Formula  Space group  System  Theory  Remark  Result  experiment
cadmium(II) sulfide  P63mc  with the lattice vectors of CdSe  DFT (PBE)  -  elastic constant C33 56.45 GPa; elastic constant C44 16.21 GPa; Poisson's ratio (Hill average) 0.230; longitudinal speed of sound in a polycrystal 3.573 km/s; transverse speed of sound in a polycrystal 2.117 km/s; elastic Debye temperature 225.1 K  unstrained CdS (B4 (α-ZnS type), P63mc): C33 91.83 GPa (300 K); unstrained CdS (P63mc): C44 15 GPa, Poisson's ratio 0.364 (isotropic average of measured elastic constants), transverse speed of sound 1.8 km/s (300 K); unstrained CdS (wurtzite, P63mc): longitudinal speed of sound 4.24 km/s, Debye temperature 219 K (0 K)
α-SnO  P4/nmm  -  r2SCAN+rVV10  -  elastic constant C33 41.67 GPa; elastic constant C44 33.04 GPa; Poisson's ratio (Hill average) 0.228  -
Cs2NbO6Ta  P4/mmm  -  DFT (r2SCAN)  -  elastic constant C33 364.9 GPa; elastic constant C44 123.3 GPa; Poisson's ratio (Hill average) 0.224; longitudinal speed of sound in a polycrystal 6.874 km/s; transverse speed of sound in a polycrystal 4.097 km/s; elastic Debye temperature 561.1 K  -
beryllium selenate  I-4  -  DFT (r2SCAN)  -  elastic constant C33 78.34 GPa; elastic constant C44 33.06 GPa; Poisson's ratio (Hill average) 0.164; longitudinal speed of sound in a polycrystal 4.703 km/s; transverse speed of sound in a polycrystal 2.982 km/s; elastic Debye temperature 416.8 K  -
alpha-lithium metaaluminate  -  -  DFT (PBE)  -  elastic constant C33 253.1 GPa; elastic constant C44 59.32 GPa; Poisson's ratio (Hill average) 0.214; longitudinal speed of sound in a polycrystal 9.135 km/s; transverse speed of sound in a polycrystal 5.510 km/s; elastic Debye temperature 897.4 K  LiAlO2 (phase not stated): Debye temperature 676 K (calorimetric, low-temperature heat capacity)
GaN3Sc2  P-3m1  -  DFT (PBE)  -  elastic constant C33 408.2 GPa; elastic constant C44 85.87 GPa  -
CdMg  P-6m2  -  DFT (LDA)  -  elastic constant C33 105.1 GPa; elastic constant C44 21.68 GPa; Poisson's ratio (Hill average) 0.348; longitudinal speed of sound in a polycrystal 3.731 km/s; transverse speed of sound in a polycrystal 1.801 km/s; elastic Debye temperature 219.7 K  -
indium(II) telluride  P63/mmc  -  PBEsol+D3  -  elastic constant C33 50.14 GPa; elastic constant C44 12.62 GPa; Poisson's ratio (Hill average) 0.278  -
sulphur  P3121  -  DFT (PBE)  doubtful: it relaxed to a cell whose proportions differ from the given one's by over 8%  elastic constant C33 101.6 GPa; elastic constant C44 1.93 GPa; Poisson's ratio (Hill average) 0.247  S (amorphous, glassy): Poisson's ratio 0.379 (273 K)
AlGa2P2Sb  P3m1  -  DFT (r2SCAN)  -  elastic constant C33 156.4 GPa; elastic constant C44 39.44 GPa; Poisson's ratio (Hill average) 0.242; Vickers hardness (empirical estimate) 6.935 GPa; longitudinal speed of sound in a polycrystal 5.665 km/s; transverse speed of sound in a polycrystal 3.303 km/s  -
BaCa2Sb2  P-3m1  on the lattice of BaCa2Bi2  DFT (LDA)  -  elastic constant C33 38.13 GPa; elastic constant C44 23.71 GPa  -
C2Cs2Pd  P-3m1  -  DFT (r2SCAN)  -  elastic constant C33 205.7 GPa; elastic constant C44 4.16 GPa; Poisson's ratio (Hill average) 0.328  -
NbRu6Ta  P4/mmm  -  DFT (PBEsol)  -  elastic constant C33 434.9 GPa; elastic constant C44 190.6 GPa; Poisson's ratio (Hill average) 0.290; longitudinal speed of sound in a polycrystal 6.245 km/s; transverse speed of sound in a polycrystal 3.394 km/s; elastic Debye temperature 464.5 K  -
AlAs3Ga2  P3m1  -  DFT (PBE)  -  elastic constant C33 132.0 GPa; elastic constant C44 35.36 GPa  -
tungsten disulphide  P-3m1  -  PBE+D3(BJ)  -  elastic constant C33 51.73 GPa; elastic constant C44 19.89 GPa  -
AlAsIn2P2  I-4m2  with the lattice vectors of In2GaP2As  DFT (PBEsol)  -  elastic constant C33 96.83 GPa; elastic constant C44 43.27 GPa; Poisson's ratio (Hill average) 0.293; longitudinal speed of sound in a polycrystal 5.054 km/s; transverse speed of sound in a polycrystal 2.735 km/s; elastic Debye temperature 313.3 K  -